Calculated properties

Within PET-OMat-S (machine-learned potential), ordered Hf2Nb2Al0.5In0.5 in Cmmm is found to have an average volume per atom of 19.9 Å³/atom. ordered Ge0.5Si2Sn0.5C2 in I-4 (uniaxially strained by +1.5% along [001]) was studied in r2SCAN, where its average volume per atom equals 13.2 Å³/atom. Hg2GeSiAs4 in I-4 (+1% uniaxial strain along [001]) was studied in PBEsol, where its average volume per atom equals 24.5 Å³/atom. HAlSe2 in Cm was studied in PBEsol, where its average volume per atom equals 19.4 Å³/atom. Within r2SCAN, CoLuC2 in Amm2 is found to have an average volume per atom of 11.3 Å³/atom. InMo3 in Pm-3n was studied in PBEsol, where its average volume per atom equals 16.2 Å³/atom. Within optB88-vdW, GeSe in Pmn2_1 is found to have an average volume per atom of 24.4 Å³/atom. In the lab, GeSe (Pnma) shows a volume of 22.57 Å³/atom (diffraction). Ag2BeGeTe3Se in P1 was studied in PET-OMAD-S (machine-learned potential), where its average volume per atom equals 26.5 Å³/atom. Ni10SnMn in C2/m was studied in PBEsol, where its average volume per atom equals 11.2 Å³/atom. Within LDA, PdIn in Pm-3m (+0.8% uniaxial strain along [110]) is found to have an average volume per atom of 16.9 Å³/atom. Within r2SCAN+D4, LiH in R3m (-4.5% isotropic strain within the (0001) plane) is found to have an average volume per atom of 7.3 Å³/atom. As measured, unstrained LiH (Fm-3m) has a volume of 8.16 Å³/atom (diffraction). Within rVV10, TaWMo2S8 in P3m1 is found to have an average volume per atom of 18.9 Å³/atom. Within LDA, Ca2CuAl7 in P4mm is found to have an average volume per atom of 18.8 Å³/atom. LaCa2N2 in R-3m was studied in HSE06+D3(BJ), where its average volume per atom equals 21.0 Å³/atom. Within LDA, LiPd7 in Fm-3m is found to have an average volume per atom of 13.9 Å³/atom. Within SCAN+rVV10, MoTaS3Se in P3m1 is found to have an average volume per atom of 19.4 Å³/atom. SrZn2O3 in Immm (-4.5% biaxial strain in the (001) plane) was studied in MS1, where its average volume per atom equals 12.0 Å³/atom. Within PET-MAD-S 1.6 (machine-learned potential), chalcopyrite MgSiAs2 (P = 1 GPa) is found to have an average volume per atom of 23.1 Å³/atom. Within r2SCAN, ReSTe in F-43m is found to have an average volume per atom of 21.7 Å³/atom. As measured, it has a volume of 21.11 Å³/atom (296 K, diffraction). Within LDA, La3Y in Pm-3m is found to have an average volume per atom of 31.8 Å³/atom. Within r2SCAN, ordered AgZnInTe0.5Se2.5 in P1 is found to have an average volume per atom of 27.1 Å³/atom. MgLa2GeO6 in R-3 (+3% uniaxial strain along [11-20]) was studied in HSE06, where its average volume per atom equals 11.9 Å³/atom. Co3Mn in Pm-3m was studied in MACE-MPA-0 (machine-learned potential), where its average volume per atom equals 11.2 Å³/atom. LaGeN2F in Cmcm (uniaxially strained by -1.6% along [100]) was studied in PBEsol+D3, where its average volume per atom equals 15.0 Å³/atom.